Simulation summary

Compound	Space group	System	Theory	Result	experiment
Cu₂ZnGeSe₄ (copper zinc germanium selenide)	I4̄	-	RPBE	lattice constant a 5.740 Å; lattice constant c 11.400 Å	a = 5.61 Å (X-ray diffraction)
alpha-magnesium orthosilicate	-	-	DFT (LDA)	volume 10 Å³ per atom	volume = 10.37 Å³/atom (diffraction)
tetragonal thallium monoselenide	I4/mcm	-	DFT-r2SCAN	volume 29 Å³ per atom	volume = 28.02 Å³/atom (diffraction)
In₂Na₂GeS₆	Cc	-	B3LYP	volume 27 Å³ per atom	volume = 25.07 Å³/atom (293 K, diffraction)
CeAl₂ (cerium dialuminide)	Fd3̄m	-	DFT-PBE	lattice constant a 7.959 Å	a = 8.055 Å (MgCu2 type (C15 Laves), powder, X-ray diffraction)
α-manganese molybdate	-	-	r2SCAN0	lattice constant a 10.479 Å; lattice constant b 9.489 Å; lattice constant c 7.134 Å; cell angle β 106.19 degrees	a = 10.469, b = 9.516, c = 7.143 Å (single crystal, single-crystal X-ray diffraction, on the paper's own axes)
WNa₃O₄Cl	P4/nmm	on the r2SCAN structure	QSGW with the vertex	calculated least direct gap 8.62 eV	-
FeLa₄Sb₂S₁₀	Pbcm	on the HSE06 structure	PBEsol with its own U and V	calculated band gap 1.8 eV	FeLa4Sb2S10 (phase not stated): optical gap = 1.0 eV
C14 zirconium dialuminide	-	-	DFT-PBEsol	lattice constant a 5.256 Å; lattice constant c 8.690 Å	a = 5.282, c = 8.748 Å (Zn2Mg type)
KSb	P2₁/c	-	vdW-DF2	volume 41 Å³ per atom	volume = 37.39 Å³/atom (diffraction)
Rb₂Zn₃Se₄O₁₂	P2₁/c	on the r2SCAN structure	G0W0 and the Bethe-Salpeter equation, for the lowest exciton, which may be dark or indirect	calculated optical gap 5.62 eV	-
B2 thallium bromide	-	-	SCAN	calculated least direct gap 2.26 eV	smallest direct gap = 3.05 eV (optical)